DFT results

Crystal; Symmetry; System; Method; Remark; Result; measured
Ga₄N₃P; No. 156; -; PET-OMat-S (machine-learned potential); -; mean atomic volume 13.7 A^3/atom; -
ZnAl2SnO6; P-3m1; -; PBE+D3(BJ); -; "lattice constant a 3.113 Å; cell length c 13.50 Å; calculated density 4.895 g cm⁻³; average nearest-neighbor distance 1.898 Å"; -
GaP; No. 166; -1% biaxial strain in the (11-20) plane; DFT (r2SCAN); -; "lowest ω_opt(Γ) (< 0 if imaginary) 74.04 1/cm; one-third of the trace of the high-frequency dielectric tensor 10.88; directionally averaged long-wavelength refractive index 3.298"; "unstrained GaP (F-43m): refractive index = 3.02; unstrained GaP (zincblende, F-43m): electronic permittivity = 9.03"
CuSbSe₂; No. 156; -; DFT (r2SCAN); doubtful: it includes the strain energy of another functional's geometry; formation energy per atom -0.02 eV/atom; CuSbSe2 (Pnma): formation enthalpy = -98.5 kJ/mol (298 K, EMF)
Y₂Mn₂O₇; No. 227; +1.5% biaxial strain in the (001) plane; DFT-PBEsol; -; magnetic moment per atom 0.55 Bohr magnetons per atom; unstrained Y2Mn2O7 (Fd-3m): saturation moment per atom = 0.4818 μB (powder, 5 K, magnetization versus field)
HfTi₃VN₅; No. 8; -; DFT-PBE; -; mean atomic volume 9.9 A^3/atom; -
YScGa₄Al₂N₈; No. 119; -; DFT-PBEsol; -; calculated band gap Eg 1.71 eV; -
LaFeO2S; P4/mmm; -; DFT-PBE; -; mean atomic volume 14.4 A^3/atom; -
Rh; Fm-3m; at 5 GPa; PET-MAD-S 1.6 (machine-learned potential); -; mean atomic volume 13.5 A^3/atom; Rh (Fm-3m) at ambient pressure: volume = 13.75 Å³/atom (diffraction)
ScInN₂; No. 156; -; DFT-PBEsol; -; me* 0.20 mₑ; -
CSi₃; No. 42; -; DFT-PBEsol; -; formation energy per atom 0.24 eV/atom; -
BaCaTi₂O₆; No. 123; +3% biaxial strain in the (110) plane; DFT-PBE; -; mean atomic volume 12.9 A^3/atom; -